First-principles data

| Crystal | Symmetry | Case | Method | Remark | Result | lab value |
|---|---|---|---|---|---|---|
| Ag2Cu5 | R-3m | (11-20) surface, 4.0 Å film | LDA | doubtful: it includes the strain energy of another functional's geometry | surface energy 1.64 J m-2 | - |
| Sb3AsSe6 | P21/m | sheet, 1 layer | HISS | - | E_vac − E_VBM 5.58 eV | - |
| TiNb2Ru4Al | #166 | neutral Ru vacancy (VRu) (next to 3 Al, 4 Nb and 1 Ti), 32-atom cell | EV93 | - | density of states N(E) averaged over approximately EF ± 0.4 eV 0.386 states/eV per atom | - |
| Sr2Pd4BiSb | #15 | - | PET-OMat-S (machine-learned potential) | - | aggregate shear-wave velocity VS 1.481 km s⁻¹; ΘD (elastic) 169.6 K | - |
| HfTaNbWC4 | #8 | - | r2SCAN+SOC | - | theoretical electronic band gap 0.00 eV | - |
| TaPt5(010) slab | #65 | 5.9 Å film | r²SCAN | - | surface energy 1.71 J m-2 | - |
| LaMoO4 | C2/c | - | r²SCAN | - | shortest interatomic distance d_min 1.850 Å | - |
| Ta2Ir5RuSi4 | #139 | - | OFR2 | doubtful: the average over energy may be far from the value at the Fermi level itself, and can even change the other way | density of states N(E) averaged over approximately EF ± 0.4 eV 0.478 states/eV per atom | - |
| AgAlS2 | #33 | - | HISS | - | theoretical electronic band gap 3.89 eV | AgAlS2 (I-42d): band gap = 3.13 eV (single crystal, room-temperature gap) |
| Rb3NiO2 | - | (100)-cut slab, about 9 Å thick, with K for the outermost Rb | optB88-vdW | - | work function Φ 1.23 eV | - |
| Hf5ZrS3 | #146 | - | r²SCAN | - | V/N 19.5 Å³ per atom | - |
| CrV2MoN4(11-20) slab | #156 | 6.8 Å film | PET-OMat-S (machine-learned potential) | - | surface energy 2.46 J m-2 | - |
| AgAuS2 | #14 | neutral Ag vacancy (VAg), 32-atom cell | r²SCAN | - | average displacement of first-nearest-neighbor atoms away from the defect site 0.166 Å; largest atomic shift in the host crystal 0.259 Å | - |
| CaThI6 | #12 | isolated sheet, 3 layers | rVV10 | - | theoretical minimum direct band gap 2.676 eV | - |
| Pd7ZnSb2As2(100) slab | #139 | 8.0 Å film | GGA-PBEsol | - | surface energy 1.04 J m-2 | - |
| La2Pt4Ga3Si | #115 | - | r²SCAN | - | density of states N(E) averaged over approximately EF ± 0.4 eV 0.523 states/eV per atom | - |
| HfZr2SnO8 | #111 | - | HSE06 | - | theoretical electronic band gap 5.66 eV | - |
| Hf2TaMoSi2 | #31 | - | LDA | - | density of states N(E) averaged over approximately EF ± 0.4 eV 0.308 states/eV per atom | - |
| Ta2CN(11-20) slab | #187 | 8.9 Å film | r²SCAN | - | nearest-neighbor distance averaged over all atoms 2.141 Å; height difference between the highest and lowest nuclei in the film 7.236 Å; shortest interatomic distance d_min 2.020 Å | - |
| CdZnGeO4 | Cmcm | neutral O vacancy (4-fold site), 28-atom cell, from the pure elements | r²SCAN | - | formation energy E_f 3.87 eV | - |
| Nb2Se9 | #15 | neutral Se vacancy (VSe) (site 5 of 5), 44-atom cell, Se-rich | HSE06+D3(BJ) | doubtful: it includes the strain energy of another functional's geometry | formation energy E_f 1.29 eV | - |
| RbHgSbSe3(001) slab | #14 | 4.2 Å film | GGA-PBEsol | - | E_vac − E_VBM 4.74 eV | - |
| Co2AgCu(11-20) slab | #160 | 5.2 Å film | r2SCAN+rVV10 | doubtful: it includes the strain energy of another functional's geometry | surface energy 1.87 J m-2 | - |
| CaC2N2S2 | #15 | substitutional Y on the Ca site (YCa), 25% Y | HSE06 | - | theoretical largest energy gap near the Fermi level 3.784 eV; theoretical energy gap between occupied and unoccupied states 0.000 eV | - |
| In2Ga2Al3As7 | #8 | substitutional Sb on the As site (SbAs) (site 3 of 4), 1 in 14 | PBEsol+D3(BJ) | doubtful: it includes the strain energy of another functional's geometry | energy of substitution 0.74 eV | - |
| Ca2NCl | #194 | - | r2SCAN+D4 | - | theoretical largest energy gap near the Fermi level 2.821 eV; theoretical energy gap between occupied and unoccupied states 2.821 eV | - |
| ordered InP0.8As0.2(100) slab | #82 | 14.0 Å film | HLE16 | - | theoretical electronic band gap 1.19 eV | - |
| MgHf2Ni4Al(10-10) slab | #164 | 10.7 Å film | HSE06 | doubtful: it includes the strain energy of another functional's geometry | surface energy 2.33 J m-2 | - |
| Pt2Ni8Ga(100) slab | #12 | 12.3 Å film | GGA-PBEsol | - | work function Φ 5.03 eV | - |
| ordered GaP0.5Sb0.5 | #122 | substitutional Ge on the P site (GeP), 1 in 10 | HSE06 | - | theoretical largest energy gap near the Fermi level 1.423 eV; theoretical energy gap between occupied and unoccupied states 0.000 eV | - |
| FeBi2HfO6(010) slab | #14 | 9.0 Å film | AM05 | doubtful: it includes the strain energy of another functional's geometry | surface energy 0.82 J m-2 | - |
| KAlSe2 | #15 | - | RS-DDH | - | theoretical electronic band gap 4.36 eV | - |